Computed values

Q: What does r2SCAN meta-GGA give for monoclinic Pb5Si3 (lead silicide) in Cm?
A: The volume per atom is 32.7 Å3/atom.

Task: estimate the HSE06 hybrid DFT result for rhombohedral Co4P4Se3S in R3.
Answer: E_f -0.49 eV atom⁻¹

Task: estimate the PET-OMAD-S (machine-learned potential) result for monoclinic ScBiSe3 (scandium bismuth selenide) in P2_1/m (remark: without LO-TO splitting).
Answer: highest optical phonon frequency at Γ 267 cm-1

Q: What does PBEsol+DMFT give for L12 Fe3Pt ((111) biaxial strain, ε∥ = +3%, ε⊥ = 0)?
A: The largest persistent d-electron local moment in the paramagnet is 2.539 μB and the max. instantaneous d moment is 2.788 μB.

Q: What does SCAN+rVV10 give for tetragonal Cu2ZnCl4 (copper zinc chloride) in I-42m?
A: The directionally averaged hole effective mass (harmonic mean) is 1.856 mₑ.

Task: estimate the r²SCAN+rVV10 result for cubic chromium disulfide in Pa-3.
Answer: average DOS within approximately ±0.4 eV of the Fermi level 0.139 states/eV per atom, spin polarization ratio near the Fermi energy 15.43 % and largest atomic spin magnetic moment 2.632 μB

Q: What does r2SCAN meta-GGA give for orthorhombic titanium trialuminide in Pmmm?
A: The elastic-constant Debye temperature TD is 626.4 K.
In the lab, TiAl3 (I4/mmm) shows a Debye temperature of 681 K (single crystal, 295 K, from elastic constants, ultrasonic velocities).

Q: What does GGA-PBEsol give for PdPtSn2 in Pmn21?
A: The E_f is -0.57 eV atom⁻¹.

Q: What does GGA-PBEsol give for monoclinic InGeSb in Cm (using the InGeBi cell parameters)?
A: The mean nearest-neighbour distance is 2.992 Å and the mean distance d_avg of the 13 nearest atoms from the Sb site is 3.341 Å.

Q: What does GGA-PBEsol give for rhombohedral TeSeO6 in R-3 (-1.2% uniaxial strain parallel to [0001]) (remark: without LO-TO splitting)?
A: The highest optical phonon frequency at Γ is 743 cm-1.

Q: What does DFT-LDA give for magnesium aluminum oxide spinel in Fd-3m?
A: The theoretical lowest direct bandgap is 5.336 eV.

Task: estimate the HSE06 hybrid DFT result for LaScSe2 in P4/mmm (on the lattice of YScSe2).
Answer: theoretical band gap Eg 0.00 eV

Task: estimate the GGA-PBEsol result for orthorhombic K2CdTe2 (potassium cadmium telluride) in Ibam.
Answer: static dielectric constant κ 9.6

Q: What does r2SCAN meta-GGA give for cubic Rb4AuCl3 (rubidium gold chloride) in Pm-3m?
A: The conduction-band effective mass is 0.67 mₑ.

Task: estimate the SevenNet-l3i5 (machine-learned potential) result for hexagonal Ni6SnSb (nickel tin antimonide) in P-6m2.
Answer: E_f -0.19 eV atom⁻¹

Q: What does HSE06 hybrid DFT give for rhombohedral LiBiS2 (lithium bismuth sulfide) in R-3m ((0001) biaxial strain, ε = +1.5%)?
A: The theoretical band gap Eg is 1.95 eV.